bromargyrite (silver monobromide) by PBE+D3 => bulk modulus 44 GPa; vs measured: bulk modulus 40.7 GPa (298 K, adiabatic)
C (Fd-3m), +1% biaxial strain in the (001) plane by GFN1-xTB (tight binding) => volume 5.7 Å³ per atom; vs measured: unstrained C (Fd-3m): volume 5.67 Å³/atom (diffraction)
PdAg2 (Immm), at 9 GPa by DFT-PBE => density of states at the Fermi level 0.286 states/eV per atom, mean Fermi velocity 10.31 10⁵ m/s
Ga2TeSe (P3m1) by PBE+D3(BJ) => volume 27.2 Å³ per atom
Pt3CoAl4 (R3) by DFT-r2SCAN => volume 13.9 Å³ per atom
TiNiAl2 (Fm-3m), at 4.5 GPa by DFT-PBEsol (remark: doubtful) => largest spin moment on one atom 0.112 μB
SiNi3 (Pm-3m), on the lattice of PtNi3 by DFT-PBE => magnetic moment 0.00 μB per atom
VNbTa2Si2 (Amm2), at 6 GPa by DFT (LDA) => volume 14.6 Å³ per atom
Ge2Sc2Te5 (R3m) by DFT (LDA) => volume 27.2 Å³ per atom
TaNbSb2 (Imm2) by DFT-r2SCAN => lowest optical phonon at the zone centre (negative if imaginary) 102.2 cm⁻¹
Ga2O3 (gallium sesquioxide) (R-3), +1.2% uniaxial strain along [0001] by DFT-PBEsol => energy relative to the unstrained cell 0.978 meV/atom, uniaxial stress, positive in tension 2.669 GPa
Fe2Co3Ag3 (P4mm) by EAM (force field) => lowest optical phonon at the zone centre (negative if imaginary) 107.1 cm⁻¹
PbZnS2 (P-4m2), on the lattice of CdZnS2 by DFT-r2SCAN => mean distance to the nearest neighbour 2.349 Å, mean distance from the Pb site to its 4 nearest neighbours 2.675 Å
Cd4STe3 (Pmm2) by PBEsol+D3 => electron effective mass 0.07 electron masses
Ba2HgFeS4 (P4/mmm), -0.5% biaxial strain in the (110) plane by HSEsol => largest spin moment on one atom 3.268 μB
Ba2PbSnO6 (P4/mmm) by MACE-MPA-0 (machine-learned potential) (remark: without LO-TO splitting) => highest zone-center phonon 636 cm⁻¹